Simulation summary

According to HSE06, tungsten trioxide (WO3) (P-421m, no. 113) ((001) biaxial strain, ε∥ = +1.5%, ε⊥ = 0) has a calculated minimum direct band gap of 2.862 eV. In the lab, unstrained WO3 (P21/c) shows a smallest direct gap of 3.5 eV (direct optical gap, photoelectrochemical).
At the DSH level, R-phase bismuth ferrite ((10-10) in-plane biaxial strain of +1%) shows a calculated minimum direct band gap of 4.504 eV and a maximum atom-resolved spin moment of 4.336 μ_B. When BiFeO3 (R3c) is measured, the ordered moment is 3.9 μB (for Fe, give or take 0.2, including the spin that spreads onto neighbouring oxygen, at 5 K, by inelastic neutron scattering, on a single crystal).